GaAu2Pd [Fmmm, #69]; DFT-PBEsol; atomic volume: 16 A^3/atom
Si3GeSn2 [I-4m2, #119]; PBEsol on HSE06 bands+SOC; one-third of the trace of the hole mobility tensor at 300 K: 2110 cm2/V·s; hole drift mobility μp (⊥ c, T = 300 K): 2198 cm2/V·s; 300 K hole mobility along the crystallographic c axis: 1933 cm2/V·s; hole mobility at 300 K averaged over directions in the strained plane: 2198 cm2/V·s; 300 K hole mobility in the direction normal to the strained plane: 1933 cm2/V·s
WHfK2O6 [Fm-3m, #225]; r2SCAN50; calculated band-gap energy: 6.6 eV
ZrTe2S [P2_1/m, #11]; mBEEF (remark: doubtful: it includes the strain energy of another functional's geometry); heat of formation: -0.9 eV/atom
Ga3B4P7 [I-4m2, #119], biaxial ε∥ = -1%, (100) plane; MACE-MPA-0 (machine-learned potential) (remark: without LO-TO splitting); ω_max(Γ): 518 1/cm
AlIn4Sb5 [R3m, #160]; DFT-PBEsol; elastic stiffness constant C44: 19.46 GPa; Poisson's ratio (Hill): 0.288; empirically estimated Vickers hardness: 3.309 GPa; polycrystalline P-wave velocity: 3.684 km s⁻¹; transverse acoustic velocity vT in polycrystalline form: 2.009 km s⁻¹; Debye temperature from elastic constants: 206.9 K
hcp elemental tin [P6_3/mmc, #194]; WC (remark: doubtful); mean Fermi speed: 12.66 10⁵ m/s
CdZn2Ir3Sr6 [Cm, #8]; DFT-HSE06; heat of formation: -0.2 eV/atom
FeCo2NiN [P4/mmm], on the lattice of FeCo2PdN; DFT-PBEsol; lowest zone-centre optic mode frequency (negative when imaginary): 97.64 1/cm
ZnGeTe2 [R3m, #160]; DFT (LDA); heat of formation: -0.2 eV/atom
Ga2Ti6N [P-3m1, #164]; HSE12s; atomic volume: 15 A^3/atom
alpha-copper(I) gallium oxide, biaxial ε∥ = -0.5%, (10-10) plane; evGW0@PBEsol; calculated lowest direct bandgap: 3.618 eV [experimental value: unstrained CuGaO2 (Pna21): band gap 1.47 eV (powder, diffuse reflectance absorption edge)]